First-principles data

PBEsol run on Cs₂InF₅ (space group P4/mmm, no. 123) finished: volume per atom = 23.1 Å^3/atom
MACE-MPA-0 (machine-learned potential) run on AgAlTiO₄ (space group I4̄, no. 82) finished: volume per atom = 16.1 Å^3/atom
HSE06 run on CdZn₄S₂Se₃ (space group Imm2, no. 44) finished: volume per atom = 22.9 Å^3/atom
r²SCAN run on Bi2TaSbO8 (space group P2/c) finished: volume per atom = 15.8 Å^3/atom
LDA run on Fe₂CoPt₃ (space group P2/m, no. 10) finished: volume per atom = 12.9 Å^3/atom
PBEsol run on TaRh₂B₄ (space group Immm, no. 71) finished: volume per atom = 9.4 Å^3/atom
PBEsol run on L12 TaCo₃ (space group Pm3̄m, no. 221) finished: volume per atom = 11.5 Å^3/atom [experiment: volume 12.36 Å³/atom (diffraction)]
PBEsol run on FePt₂ (space group I4₁/amd, no. 141), nonmagnetic calculation finished: volume per atom = 13.4 Å^3/atom
HSE06+D3(BJ) run on C₁₆H₁₅ (space group P1̄, no. 2) (remark: doubtful: the cell isn't fully relaxed) finished: volume per atom = 8.6 Å^3/atom
PBEsol run on K₂NiH₄ (space group I4/mmm, no. 139) finished: volume per atom = 16.8 Å^3/atom
rMS-RPBEl run on CaLaZn (space group I4mm, no. 107) finished: volume per atom = 31.4 Å^3/atom
r²SCAN run on Pb₅S₆ (space group C2/m, no. 12) finished: volume per atom = 27.1 Å^3/atom
r²SCAN run on Fe₃Co₃Pt₂ (space group Pmm2, no. 25) finished: volume per atom = 12.8 Å^3/atom
MACE-MPA-0 (machine-learned potential) run on NiPdSi₂ (space group P4mm, no. 99) finished: volume per atom = 12.9 Å^3/atom
SevenNet-0 (machine-learned potential) run on Sr3HfTiO7 (space group I4mm), +1.5% biaxial strain in the (110) plane finished: volume per atom = 14.4 Å^3/atom
PBEsol run on Zn₄Ga₂N (space group I4₁/amd, no. 141) finished: volume per atom = 14.3 Å^3/atom